Calculated properties

ordered Mg0.25Cd0.25Zn0.5Se [R3m, #160] / r²SCAN (remark: without LO-TO splitting) / top optical phonon 309 cm⁻¹
TaP [I41md, #109], -1.6% [110] uniaxial strain / r²SCAN (remark: without LO-TO splitting) / top optical phonon 413 cm⁻¹ [lab value: unstrained TaP (I41md): highest zone-centre phonon 411 cm⁻¹ (single crystal, Raman at room temperature)]
Al3P2Sb [P-4m2, #115] / r²SCAN (remark: without LO-TO splitting) / top optical phonon 446 cm⁻¹
NbSiSb [P4/nmm, #129] / PBEsol (remark: without LO-TO splitting) / top optical phonon 377 cm⁻¹
Sr2CuInO3S [P4/nmm, #129] / SevenNet-0 (machine-learned potential) (remark: without LO-TO splitting) / top optical phonon 602 cm⁻¹
Ba2Ag [P-3m1, #164] / PBEsol (remark: without LO-TO splitting) / top optical phonon 94 cm⁻¹
RbPtO6I [P312, #149], biaxially strained by +0.8% in the (11-20) plane / PBEsol (remark: without LO-TO splitting) / top optical phonon 642 cm⁻¹
SrNiP [P-6m2, #187] / r²SCAN (remark: without LO-TO splitting) / top optical phonon 323 cm⁻¹
LiHSe [Cc, #9], +1.6% [001] uniaxial strain, lateral dimensions fixed / PBEsol (remark: without LO-TO splitting) / top optical phonon 2226 cm⁻¹
ordered Mg0.25Cd0.25Zn0.5S [R3m, #160], -3.6% [11-20] uniaxial strain / r²SCAN (remark: without LO-TO splitting) / top optical phonon 390 cm⁻¹
Tl2HgSiSe4 [I-42m], +3% biaxial strain in the (100) plane / HSE06 (remark: without LO-TO splitting) / top optical phonon 406 cm⁻¹
TiVP [P-62m, #189] / PBEsol (remark: without LO-TO splitting) / top optical phonon 479 cm⁻¹
RbHS [P21/m, #11] / r²SCAN (remark: without LO-TO splitting) / top optical phonon 2657 cm⁻¹
SnPb3Ge4 [P3m1, #156] / PET-MAD-S 1.6 (machine-learned potential) (remark: without LO-TO splitting) / top optical phonon 245 cm⁻¹
ordered Pb2HgSe2.5Te0.5 [P-3m1, #164] / MACE-MPA-0 (machine-learned potential) (remark: without LO-TO splitting) / top optical phonon 161 cm⁻¹
1T-HfSe2, -1.6% [11-20] uniaxial strain / PET-OMAD-S+D3(BJ) (machine-learned potential) (remark: without LO-TO splitting) / top optical phonon 227 cm⁻¹
KBeAs [P-6m2, #187], lattice fixed to that of KBeP / PET-MAD-S 1.6+D3(BJ) (machine-learned potential) (remark: without LO-TO splitting) / top optical phonon 632 cm⁻¹
CaFe2Al3 [P4/mmm, #123], shear strain of +3.38% between the [110] and [001] directions / HSE06 (remark: without LO-TO splitting) / top optical phonon 349 cm⁻¹
Cs2Mg2SbBi [P4mm, #99] / r²SCAN (remark: without LO-TO splitting) / top optical phonon 248 cm⁻¹
La2AgCu3 [Pmm2, #25] / PBEsol (remark: without LO-TO splitting) / top optical phonon 189 cm⁻¹
Hf3ZrO [Pm-3m, #221] / BEEF-vdW (remark: without LO-TO splitting) / top optical phonon 425 cm⁻¹
CoPtB2 [Amm2], on the lattice of CoNiB2 / r²SCAN (remark: without LO-TO splitting) / top optical phonon 865 cm⁻¹
chalcopyrite CuGaSe2 [I-42d, #122], at 1 GPa / r²SCAN (remark: without LO-TO splitting) / top optical phonon 253 cm⁻¹ [lab value: CuGaSe2 (chalcopyrite, I-42d) at ambient pressure: highest zone-centre phonon 273 cm⁻¹ (single crystal, E mode, Raman)]
SrAg2S2 [I41/amd, #141], -2% [110] uniaxial strain / PBEsol (remark: without LO-TO splitting) / top optical phonon 348 cm⁻¹